DFT results

In the lab, RbHSO4 (P21/c) shows a formation enthalpy of -1145.2 kJ/mol, or -1.6956 eV/atom (298 K). Within MACE-MPA-0 (machine-learned potential), RbHSO₄ [P2₁/c] is found to have a formation energy per atom of -1.73 eV/atom.

Within PBEsol, Ga₄PAs₂Sb [Pm] (-1.5% biaxial strain in the (100) plane) is found to have a lattice parameter a of 7.045 angstrom, a b of 3.982 angstrom, a c lattice constant of 6.911 angstrom, a density of 5.269 g/cm^3, a nearest-neighbor distance averaged over all atoms of 2.416 angstrom and a shortest bond length from P to its first coordination sphere of 2.344 angstrom.

GaAlN₂ [P3m1] (-3% biaxial strain in the (0001) plane) was studied in PET-OMAD-S (machine-learned potential), where its volume per atom equals 10.4 Å³/atom.

Within LDA, InGaAs₂ [P3m1] is found to have a volume per atom of 24.9 Å³/atom.

Within PBE0@PBE, orthorhombic CsPbCl3 [Pnma] (on the lattice of CsPbBr3) is found to have a calculated bandgap energy of 4.92 eV.

Within PBEsol, NaEuHfWO₆ [F4̄3m] is found to have a total magnetic moment per atom of 0.69 μB/atom.

Within PBEsol, MnSe [P63/mmc] (+2.4% biaxial strain in the (11-20) plane) (remark: not the ground state) is found to have a density of states within about 0.2 eV of the Fermi energy of 0.729 states/eV per atom, an avg. Fermi velocity vF of 3.826 10⁵ m/s, a spin polarization near EF of -3.45 %, a maximum site-projected spin moment of 3.748 μB, an E_strained − E_unstrained of 3.878 meV per atom and a ⟨σ∥⟩ (tension positive) of 1.856 GPa.

Mo₂Nb₂CN₃ [I4/mmm] (at 10 GPa) was studied in PBEsol, where its density of states within about 0.2 eV of the Fermi energy equals 0.534 states/eV per atom.

SnSi₂Ge₃ [Imm2] (+2.4% biaxial strain in the (001) plane) was studied in PBE (remark: without LO-TO splitting), where its highest-frequency Γ mode without LO–TO splitting equals 368 cm-1.

CsCl-type MgPd [Pm3̄m] was studied in LAK (remark: doubtful), where its avg. Fermi velocity vF equals 6.414 10⁵ m/s.

Within PBEsol, In₄PAs₃ [R3m] is found to have a lattice parameter a of 4.270 angstrom, a c lattice constant of 41.83 angstrom, a density of 5.394 g/cm^3, a nearest-neighbor distance averaged over all atoms of 2.601 angstrom, a shortest bond length from In to its first coordination sphere of 2.552 angstrom and a longest In–X distance (X = first-shell neighbor) of 2.638 angstrom.

Li2SrTa2S7 [I4/mmm] was studied in LDA (remark: doubtful: it includes the strain energy of another functional's geometry), where its formation energy per atom equals -1.24 eV/atom.

Within PW91, PbSrHfNbO₆ [F4̄3m] is found to have a density of states within about 0.2 eV of the Fermi energy of 0.331 states/eV per atom.

In experiments on AgCl (Fm-3m), the volume is 21.33 Å³/atom (diffraction). rock-salt AgCl [Fm-3m] (started as rocksalt) was studied in PBEsol, where its volume per atom equals 20.2 Å³/atom.

Within LAK, Ni₃Cu₃Sn₂ [Amm2] (+2.4% biaxial strain in the (100) plane) is found to have a volume per atom of 14.3 Å³/atom.

MgCd2ZnS4 [Pm] was studied in PET-OMat-S (machine-learned potential), where its arithmetic mean of the Voigt and Reuss shear moduli equals 20.47 GPa, its Hill-averaged Young's modulus equals 54.73 GPa, its polycrystalline Poisson's ratio ν (Hill average) equals 0.337, its polycrystalline P-wave velocity equals 4.647 km/s, its polycrystalline shear wave velocity equals 2.306 km/s and its Debye temperature from elastic constants equals 267.6 K.